Calculated properties

* Sc4Ir2Cu (space group R-3m): DFT (PBEsol) volume 18.2 Å³/atom
* Hg6ZnS2Se5 (space group R3m): DFT (r2SCAN) volume 27.5 Å³/atom
* GaSc2AlN4 (space group Pmmm): SevenNet-0 (machine-learned potential) volume 10.4 Å³/atom
* L12 CrNi3 (space group Pm-3m), -2% [001] uniaxial strain: AM05 volume 10.6 Å³/atom
* Pb2HfTiO6 (space group Imm2), pressurized to 8 GPa: MS0 volume 13.4 Å³/atom
* Hg2ZnSeTe2 (space group Imm2): SOGGA11 volume 33.7 Å³/atom
* MgSbSe2I (space group C2/m), +0.8% [100] uniaxial strain: DFT (PBEsol) volume 27.0 Å³/atom
* CuCdVO4 (space group Cmcm): PET-MAD-S 1.6 (machine-learned potential) volume 12.5 Å³/atom; vs experiment: volume 12.72 Å³/atom (diffraction)